{"formula": "Ru3Cu2Ag", "sg": "P3m1", "case": "on the lattice of Ru3Ir2Ag", "xc": "GGA-PBEsol", "ρ × λ (directional average) [10⁻¹⁶ Ω m²]": 7.576, "in-plane ρ0 × λ (⊥ c) [10⁻¹⁶ Ω m²]": 6.042, "product of resistivity and electron mean free path along the c direction [10⁻¹⁶ Ω m²]": 15.39}
{"formula": "MgCdSi2P4", "sg": "I-4", "case": "(001) plane strained biaxially by +2.4%", "xc": "r2SCAN meta-GGA", "remark": "without LO-TO splitting", "ω_max(Γ) [cm⁻¹]": 474}
{"formula": "HgZn3Se3Te", "sg": "Pmm2", "xc": "GGA-PBEsol", "lowest Γ-point phonon frequency excluding acoustic modes (imaginary reported as negative) [cm⁻¹]": 28.49}
{"formula": "CsKRbBiF6", "sg": "R3", "xc": "PBEsol+D3(BJ)", "formation enthalpy [eV atom⁻¹]": -2.70}
{"formula": "Hf3ZrCN3", "sg": "P3m1", "xc": "PET-OMat-S (machine-learned potential)", "formation enthalpy [eV atom⁻¹]": -1.53}
{"formula": "Mg2ScZrAu2Ag2", "sg": "P-4m2", "xc": "WC", "DOS near EF (about ±0.2 eV) [states/eV per atom]": 0.598}
{"formula": "SnGeSe4", "sg": "C2", "case": "under uniaxial strain of -3% in the [100] direction, other dimensions fixed", "xc": "MS2", "calculated energy band gap [eV]": 1.94}
{"formula": "MgZn3S2Se2", "sg": "R3m", "xc": "r2SCAN+SOC", "DOS near EF (about ±0.2 eV) [states/eV per atom]": 0.041}
{"formula": "WNb2CN2", "sg": "Amm2", "xc": "PET-OMat-S (machine-learned potential)", "isotropic shear modulus μ (Hill approximation) [GPa]": 221.7, "VRH Young's modulus [GPa]": 543.9, "polycrystalline Poisson's ratio ν (Hill average)": 0.227, "longitudinal acoustic velocity (polycrystalline average) [km s⁻¹]": 7.788, "polycrystalline transverse sound velocity [km s⁻¹]": 4.630, "Debye temperature ΘD from the average sound velocity [K]": 687.0}
{"formula": "MgZn2O3", "sg": "P3m1", "case": "at 5 GPa", "xc": "rigid-ion Morse (force field)", "V/N [A^3/atom]": 11.4}
{"formula": "YSH", "sg": "P63/mmc", "case": "(11-20)-plane biaxial strain: +2%, cell clamped out of plane", "xc": "SCAN0", "calculated energy band gap [eV]": 3.92}
{"formula": "Y3SiC", "sg": "Pm-3m", "xc": "GGA-PBEsol", "formation enthalpy [eV atom⁻¹]": -0.54}
{"formula": "ZrNbMoPd", "sg": "F-43m", "xc": "TM", "V/N [A^3/atom]": 17.3}
{"formula": "4H-Ge", "sg": "P63/mmc", "case": "-2.4% uniaxial strain along [11-20], other dimensions held", "xc": "Tersoff (force field)", "strain energy [meV/atom]": 6.519, "applied uniaxial stress (σ > 0 for tension) [GPa]": -3.884}
{"formula": "Cs2AuI", "sg": "Cmcm", "xc": "HSE06 hybrid DFT", "remark": "doubtful: it relaxed to a cell whose proportions differ from the given one's by over 8%", "calculated direct band gap [eV]": 2.197}
{"formula": "Pt2AlGaGe2", "sg": "P-4m2", "xc": "LDA (VWN)", "DOS near EF (about ±0.4 eV) [states/eV per atom]": 0.313}
{"formula": "Ta2MoB4", "sg": "Immm", "xc": "GGA-PBEsol", "V/N [A^3/atom]": 10.0}
{"formula": "RuRh2In2Ga", "sg": "I4/mmm", "xc": "optB88-vdW", "V/N [A^3/atom]": 16.2}
{"formula": "TiRhP", "sg": "F-43m", "xc": "PBEsol+DMFT", "largest local d moment surviving at long times in the paramagnet [Bohr magnetons]": 0.077, "maximum equal-time d-shell moment [Bohr magnetons]": 1.548}
{"formula": "MgZnO2", "sg": "Cmmm", "xc": "DSH", "calculated energy band gap [eV]": 5.26, "lab value": "MgZnO2 (alloy, P63mc): band gap 4.5 eV (film)"}
{"formula": "Au5Sn", "sg": "R32", "case": "at 15 GPa", "xc": "r2SCAN meta-GGA", "DOS near EF (about ±0.2 eV) [states/eV per atom]": 0.240}
{"formula": "YSi", "sg": "P21/m", "xc": "GAM", "DOS near EF (about ±0.4 eV) [states/eV per atom]": 0.517}
{"formula": "Nb2P3", "sg": "P-6m2", "xc": "DFT-LDA", "DOS near EF (about ±0.2 eV) [states/eV per atom]": 0.726}
{"formula": "Ag2ZnSnS2Te2", "sg": "Fmm2", "xc": "DFT-LDA", "V/N [A^3/atom]": 25.8}